{"formula": "Nb7MoN8", "sg": "P2/m, no. 10", "xc": "DFT-PBE", "electronic density of states near the Fermi level (within about 0.4 eV) [states/eV per atom]": 0.489}
{"formula": "SnTiS2Se2", "sg": "C2/m, no. 12", "xc": "PBE+D3(BJ)", "d_min(S–first shell) [Å]": 2.453, "largest S–ligand distance in the first coordination shell [Å]": 2.622}
{"formula": "wurtzite ZnS", "sg": "P6_3mc, no. 186", "case": "(11-20) in-plane biaxial strain of -2.4%", "xc": "HSE06@PBE", "calculated band gap [eV]": 3.3, "observed": "unstrained ZnS (2H, P63mc): band gap = 3.91 eV (2 K, gap at Gamma)"}
{"formula": "SnCdO2", "sg": "P4/nmm, no. 129", "xc": "GLLB-SC", "directionally averaged hole effective mass (harmonic mean) [m0]": 0.875}
{"formula": "AlLaO3", "sg": "Imma, no. 74", "case": "at a pressure of 9 GPa", "xc": "DFT (LDA)", "enthalpy with the Pm-3m phase taken as zero [meV/atom]": -1.40}
{"formula": "β-brass (CuZn)", "sg": "Pm-3m", "xc": "RPBE", "electronic density of states near the Fermi level (within about 0.2 eV) [states/eV per atom]": 0.259, "⟨v_F⟩ [10⁵ m/s]": 13.34, "G_Hill [GPa]": 30.51, "isotropic Young's modulus in the Voigt–Reuss–Hill (VRH) scheme [GPa]": 83.15, "elastic stiffness constant C11 [GPa]": 108.5, "elastic stiffness constant C12 [GPa]": 97.10, "observed": "shear modulus = 36.9 GPa (298 K, Hill average of single-crystal elastic constants, ultrasonic), C11 = 129 GPa, C12 = 109.7 GPa (298 K, adiabatic); CuZn (bcc): Young's modulus = 98.067 GPa (polycrystal)"}
{"formula": "NiO", "case": "two-dimensional crystal", "xc": "PET-OMat-S (machine-learned potential)", "mean 2D Young's modulus [N/m]": 83.76}
{"formula": "Ni3CoFe2B6", "sg": "Amm2, no. 38", "xc": "DFT (LDA)", "electronic density of states near the Fermi level (within about 0.4 eV) [states/eV per atom]": 0.526, "near-E_F spin polarization [%]": -11.32, "largest atomic spin magnetic moment [μB]": 0.749}
{"formula": "α-quartz SiO2", "case": "(0001) in-plane biaxial strain of -2%", "xc": "BKS (force field)", "remark": "without LO-TO splitting", "ω_max(Γ) [cm-1]": 1230, "observed": "unstrained SiO2 (P3221): highest zone-centre phonon = 1157 cm⁻¹ (1.5 K, infrared reflectivity fit)"}
{"formula": "HfTi2ZrO8", "sg": "Pmm2", "case": "+5.4% shear strain between [010] and [001]", "xc": "DFT-PBEsol", "directionally averaged hole effective mass (harmonic mean) [m0]": 1.753, "E_strain [meV/atom]": 3.347, "shear component of the stress tensor [GPa]": 1.636}
{"formula": "In4GaBi5", "sg": "I-4m2", "case": "on the lattice of In4GaSb5", "xc": "DFT-PBE", "remark": "doubtful", "electronic density of states near the Fermi level (within about 0.2 eV) [states/eV per atom]": 0.094}
{"formula": "MoSi2-type Pd2Hf", "xc": "DFT-PBE", "lattice parameter a [Å]": 3.428, "unit-cell edge length c [Å]": 8.770, "volumetric mass density [g cm⁻³]": 12.61, "average distance from each atom to its closest neighbor [Å]": 2.805, "d_min(Pd–first shell) [Å]": 2.805, "largest Pd–ligand distance in the first coordination shell [Å]": 2.973, "observed": "a = 3.399, c = 8.658 Å (MoSi2 type)"}
{"formula": "HgZnSSe", "sg": "Pmm2, no. 25", "case": "(001) in-plane biaxial strain of +3%", "xc": "DFT-r2SCAN", "atomic volume [Å3/atom]": 25}
{"formula": "KF", "sg": "Fm-3m", "case": "+1% uniaxial strain along [111]", "xc": "DFT-PBEsol", "remark": "without LO-TO splitting", "ω_max(Γ) [cm-1]": 182, "observed": "unstrained KF (Fm-3m): highest zone-centre phonon = 185.8 cm⁻¹"}
{"formula": "WO3", "sg": "P4/nmm, no. 129", "case": "uniaxially strained by +2.25% along [001], zero transverse strain", "xc": "PW91", "remark": "doubtful", "electron band mass [m0]": 0.24, "observed": "unstrained WO3 (P21/c): electron mass = 0.9 m_e (298 K, approximate value)"}
{"formula": "TaZrC2", "sg": "Pmm2, no. 25", "case": "(010) in-plane biaxial strain of +1%", "xc": "MACE-MPA-0 (machine-learned potential)", "E_strain [meV/atom]": 3.543, "mean in-plane stress (negative in compression) [GPa]": 4.470}
{"formula": "Hg2SeS", "sg": "P-4m2, no. 115", "case": "(100) plane strained biaxially by -3.6%, remaining dimensions unchanged", "xc": "SevenNet-l3i5 (machine-learned potential)", "E_strain [meV/atom]": 25.91, "mean in-plane stress (negative in compression) [GPa]": -4.280}
{"formula": "RhRu", "sg": "R-3m, no. 166", "xc": "WC", "electronic density of states near the Fermi level (within about 0.2 eV) [states/eV per atom]": 0.987, "⟨v_F⟩ [10⁵ m/s]": 6.371}
{"formula": "VBiCoO5", "sg": "P-1, no. 2", "xc": "PBE+U", "calculated band gap on the k-point mesh, which may exceed the true gap (0 if below 0.1 eV) [eV]": 2.47}
{"formula": "HfRb2Cl6", "sg": "Fm-3m, no. 225", "case": "fixed Cs2HfCl6 cell", "xc": "DFT-PBE", "Poisson's ratio from the Hill-averaged bulk and shear moduli": 0.248, "aggregate compressional wave velocity V_P [km s⁻¹]": 1.830, "speed of sound (shear waves, polycrystal) [km s⁻¹]": 1.059, "Debye temperature from elastic wave velocities [K]": 107.7}
{"formula": "SnS2", "case": "sheet", "xc": "HSE06@PBE", "electron affinity [eV]": 4.9}
{"formula": "Ge7C", "sg": "Pmn2_1, no. 31", "xc": "PET-OMAD-S (machine-learned potential)", "E_f [eV/atom]": 0.3}
{"formula": "Al2GaP2N", "sg": "Imm2, no. 44", "xc": "DFT-r2SCAN", "E_f [eV/atom]": -0.6}
{"formula": "Ti3C2 MXene", "sg": "P63/mmc", "case": "at 8 GPa", "xc": "DFT-PBEsol", "calculated band gap [eV]": 0.0}
{"formula": "VCuSSe", "sg": "Pmm2, no. 25", "case": "(001) in-plane biaxial strain of +1%", "xc": "AM05", "magnetization M [μ_B/atom]": 0.5}
{"formula": "TiZrPb2O6", "sg": "Pmm2, no. 25", "xc": "DFT-r2SCAN", "atomic volume [Å3/atom]": 14}
{"formula": "Al3Ge", "sg": "P6_3/mmc, no. 194", "xc": "MACE-MPA-0 (machine-learned potential)", "lowest ω_opt(Γ) (< 0 if imaginary) [cm-1]": 55.79}
{"formula": "Sn3SiO8", "sg": "P2/m, no. 10", "case": "at a pressure of 5 GPa", "xc": "DFT-PBEsol", "atomic volume [Å3/atom]": 11}
{"formula": "HfGe2N4", "sg": "R3m, no. 160", "xc": "DFT-PBEsol", "volumetric mass density [g cm⁻³]": 8.069, "average distance from each atom to its closest neighbor [Å]": 1.975, "lattice parameter a [Å]": 6.007, "unit-cell edge length c [Å]": 15.00, "average Hf-site bond length (first coordination sphere) [Å]": 2.091}
{"formula": "GeSn5N8", "sg": "F-43m, no. 216", "xc": "DFT-PBEsol", "electron band mass [m0]": 0.10}
{"formula": "SnHfS2Se2", "sg": "P3m1, no. 156", "case": "at a pressure of 2 GPa", "xc": "GW (G0W0@PBE)", "calculated band gap [eV]": 1.2}
{"formula": "TiNbCSi", "sg": "R3m", "xc": "DFT-PBEsol", "electronic density of states near the Fermi level (within about 0.2 eV) [states/eV per atom]": 0.598, "⟨v_F⟩ [10⁵ m/s]": 4.057}